{"formula": "Cd2SiS4", "sg": "I-42m", "xc": "r2SCAN+rVV10", "in-plane electron effective mass m*ab [m_e]": 0.24, "conduction-band effective mass along c [m_e]": 0.34}
{"formula": "FePd4ZnGa2", "sg": "P4/mmm", "xc": "r²SCAN", "unscreened plasma frequency [eV]": 4.84, "rms Fermi velocity ⟨v_F²⟩^(1/2) [×10⁵ m/s]": 5.70, "bulk resistivity × electron mean free path [×10⁻¹⁶ Ω m²]": 13.2, "minimum plasma frequency [eV]": 3.21, "largest principal value of ωp [eV]": 5.48, "resistivity–mean free path product along the best axis [×10⁻¹⁶ Ω m²]": 10.9}
{"formula": "AlNb3Ti4", "sg": "P4/mmm", "xc": "r²SCAN", "magnetization M [Bohr magnetons per atom]": 0.00}
{"formula": "F4KNp", "sg": "Cmmm", "xc": "r²SCAN", "electron DOS effective mass [m_e]": 11, "conduction-band effective DOS at 300 K [cm^-3]": 8.5e+20, "ΔE to next CB (same spin) [eV]": 0.01, "hole density-of-states effective mass [m_e]": 50, "effective DOS Nv (T = 300 K) [cm^-3]": 8.8e+21, "separation of the two highest valence bands in the VBM spin channel [eV]": 0.00}
{"formula": "Ba2CuPd3Sb4", "sg": "P-4m2", "xc": "r²SCAN", "main component Vzz of the EFG tensor at Ba [×10²¹ V/m²]": 2.36, "EFG asymmetry parameter η at the Ba site": 0.87, "modulus of the barium nuclear quadrupole coupling e²Qq/h [MHz]": 13.5, "highest Ba NQR frequency [MHz]": 7.53, "main component Vzz of the EFG tensor at Cu [×10²¹ V/m²]": -0.04}
{"formula": "Ga4MgPd2Sr", "sg": "R-3m", "xc": "r²SCAN", "V/N [A^3/atom]": 19.7}
{"formula": "MgTi2O4", "sg": "P1", "xc": "r2SCAN+U", "conduction-band effective mass at 7° to the b direction [m_e]": 2.8, "electron m* at 12° relative to [1−11] [m_e]": 4.5, "electron mass 20° off the ab-plane normal [m_e]": 5.4}
{"formula": "TaAgAl2", "sg": "P4/mmm", "xc": "r²SCAN", "partial DOS of Ta 5d states at EF per eV and Ta atom": 0.46, "partial DOS of Ag 4d states at EF per eV and Ag atom": 0.035, "partial DOS of Al 3p states at EF per eV and Al atom": 0.13}
{"formula": "Ca5ScZn6", "sg": "Cmmm", "xc": "r²SCAN", "unscreened plasma frequency [eV]": 4.40, "rms Fermi velocity ⟨v_F²⟩^(1/2) [×10⁵ m/s]": 5.41, "bulk resistivity × electron mean free path [×10⁻¹⁶ Ω m²]": 14.7, "minimum plasma frequency [eV]": 4.04, "largest principal value of ωp [eV]": 4.56, "resistivity–mean free path product along the best axis [×10⁻¹⁶ Ω m²]": 13.5}
{"formula": "FeNiO9P2Zn", "sg": "Pnma", "xc": "HSE", "calculated electronic band gap [eV]": 1.06}
{"formula": "CdCs3F9Hg2", "sg": "P-3m1", "xc": "r²SCAN", "calculated direct band gap [eV]": 2.32, "calculated Eg (with SOC) [eV]": 1.86}
{"formula": "AuCuSi2", "sg": "P2/m", "xc": "r²SCAN", "bare intraband plasma frequency ħω_p [eV]": 4.66, "smallest eigenvalue of the unscreened plasma frequency tensor [eV]": 3.72, "energy of the lowest plasmon mode [eV]": 16.52, "solar absorptance of an opaque sample [%]": 51, "visible transmittance T_vis at a film thickness of 10 nm [%]": 30, "width of the hyperbolic region [eV]": 0.00}
{"formula": "MnNi9Sn2", "sg": "P4/mmm", "xc": "r²SCAN", "elastic stiffness C11 [GPa]": 259, "elastic stiffness C12 [GPa]": 145, "elastic stiffness C13 [GPa]": 147, "elastic stiffness C33 [GPa]": 253, "elastic stiffness C44 [GPa]": 115, "elastic stiffness C66 [GPa]": 115}
{"formula": "C11H8FN3O", "sg": "Pc", "xc": "r2SCAN+rVV10", "average Bader volume of C [Å³]": 9.2, "average Bader volume of H [Å³]": 5.6, "average Bader volume of O [Å³]": 17.8, "average Bader volume of N [Å³]": 15.2, "average Bader volume of F [Å³]": 15.2}
{"formula": "Ba4Ga3Zn2", "sg": "C2/m", "xc": "r²SCAN", "partial DOS of Ba 5d states at EF per eV and Ba atom": 0.89, "partial DOS of Zn 3d states at EF per eV and Zn atom": 0.014, "partial DOS of Ga 4s states at EF per eV and Ga atom": 0.034, "partial DOS of Ga 4p states at EF per eV and Ga atom": 0.53}
{"formula": "C6H6As2Cl4N2", "sg": "P-1", "xc": "r2SCAN+rVV10", "elastic stiffness C44 [GPa]": 7.4, "elastic stiffness C55 [GPa]": 7.8, "elastic stiffness C66 [GPa]": 3.3, "elastic stiffness C14 [GPa]": -1.4, "elastic stiffness C15 [GPa]": 0.7, "elastic stiffness C16 [GPa]": -0.2}
{"formula": "CoMnO6Sr2", "sg": "I4/mmm", "xc": "r2SCAN+U", "n(Co 3d) per atom summed over filled states": 6.8, "EF-referenced center of mass of the occupied Co 3d partial DOS [eV]": -4.88, "n(Mn 3d) per atom summed over filled states": 4.8, "EF-referenced center of mass of the occupied Mn 3d partial DOS [eV]": -3.71, "n(O 2p) per atom summed over filled states": 5.1, "EF-referenced center of mass of the occupied O 2p partial DOS [eV]": -2.30}
{"formula": "CrV", "sg": "Imma", "xc": "r²SCAN", "unscreened plasma frequency [eV]": 5.44, "rms Fermi velocity ⟨v_F²⟩^(1/2) [×10⁵ m/s]": 3.95, "bulk resistivity × electron mean free path [×10⁻¹⁶ Ω m²]": 7.36, "minimum plasma frequency [eV]": 4.55, "largest principal value of ωp [eV]": 6.34, "resistivity–mean free path product along the best axis [×10⁻¹⁶ Ω m²]": 5.29}
{"formula": "CoNi2Sc2", "sg": "Immm", "xc": "r²SCAN", "nearest-neighbour bond length d(Co–Ni) [Å]": 2.36, "nearest-neighbour bond length d(Sc–Ni) [Å]": 2.67}
{"formula": "MgZnGe2O6", "sg": "C2/c", "xc": "r²SCAN", "shear modulus μ [GPa]": 59.4, "E-modulus [GPa]": 151, "lateral contraction ratio ν": 0.27, "crystal density [g/cm3]": 4.97, "incompressibility K [GPa]": 96.4, "universal elastic anisotropy index": 1.3}
{"formula": "F6PdRbRh", "sg": "Imma", "xc": "r²SCAN", "ΔHf [eV atom⁻¹]": -1.98}
{"formula": "InIr5Mg2Si2", "sg": "P4/mbm", "xc": "r²SCAN", "ΔHf [eV atom⁻¹]": -0.54}
{"formula": "MnO8Ta2Zn", "sg": "C2", "xc": "r2SCAN+U shifted to the HSE06 gap", "zero-frequency electronic refractive index": 2.27, "high-frequency dielectric constant": 5.17, "refractive index at a wavelength of 589 nm": 2.37, "long-wavelength birefringence": 0.084, "birefringence Δn at 589 nm": 0.101, "Abbe value": 16}
{"formula": "Co5Si4Y2", "sg": "Fmmm", "xc": "r²SCAN", "n(Y 4d) per atom summed over filled states": 2.2, "EF-referenced center of mass of the occupied Y 4d partial DOS [eV]": -2.72, "n(Co 3d) per atom summed over filled states": 8.0, "EF-referenced center of mass of the occupied Co 3d partial DOS [eV]": -2.15, "n(Si 3p) per atom summed over filled states": 2.9, "EF-referenced center of mass of the occupied Si 3p partial DOS [eV]": -3.99}
{"formula": "La3Sn4Sr3", "sg": "Amm2", "xc": "r²SCAN", "remark": "metallic, and in good metals electrons carry most of the heat", "K/G": 1.45, "longitudinal elastic wave velocity (vl) [km/s]": 3.85, "transverse speed of sound [km/s]": 2.31, "average sound speed v_avg [km/s]": 2.55, "TD [K]": 232, "minimum lattice thermal conductivity κ_min [W/(m·K)]": 0.44}
{"formula": "BiZn", "sg": "P63/mmc", "xc": "r2SCAN+rVV10", "V/N [A^3/atom]": 24.0, "expt.": "BiZn (P63mc): volume 33.44 Å³/atom (diffraction)"}
{"formula": "As4Ni4Ti3", "sg": "I-42m", "xc": "HSE", "calculated electronic band gap [eV]": 1.11}
{"formula": "Co15La2Mn2", "sg": "R-3m", "xc": "r²SCAN", "unscreened plasma frequency [eV]": 3.00, "rms Fermi velocity ⟨v_F²⟩^(1/2) [×10⁵ m/s]": 3.02, "bulk resistivity × electron mean free path [×10⁻¹⁶ Ω m²]": 21.8, "minimum plasma frequency [eV]": 2.91, "largest principal value of ωp [eV]": 3.05, "resistivity–mean free path product along the best axis [×10⁻¹⁶ Ω m²]": 21.5}
{"formula": "CuNa4O6Te", "sg": "C2/c", "xc": "r2SCAN+U", "n(Cu 3d) per atom summed over filled states": 9.2, "mean energy of the filled copper 3d states measured from the valence band edge [eV]": -3.44, "n(Te 5s) per atom summed over filled states": 0.7, "mean energy of the filled tellurium 5s states measured from the valence band edge [eV]": -9.26, "n(Te 5p) per atom summed over filled states": 1.3, "mean energy of the filled tellurium 5p states measured from the valence band edge [eV]": -5.20}
{"formula": "B3NbV", "sg": "Cmcm", "xc": "r²SCAN", "ρλ along the worst axis [×10⁻¹⁶ Ω m²]": 13.5}
{"formula": "MnO8Se2Sr", "sg": "R-3", "xc": "r2SCAN+U", "magnetization M [Bohr magnetons per atom]": 0.42}
{"formula": "AgIn4S8Sn", "sg": "R3m", "xc": "r²SCAN", "n(Ag 4d) per atom summed over filled states": 9.8, "EF-referenced center of mass of the occupied Ag 4d partial DOS [eV]": -4.17, "n(In 5s) per atom summed over filled states": 0.9, "EF-referenced center of mass of the occupied In 5s partial DOS [eV]": -7.47, "n(In 5p) per atom summed over filled states": 1.5, "n(Sn 5s) per atom summed over filled states": 1.5}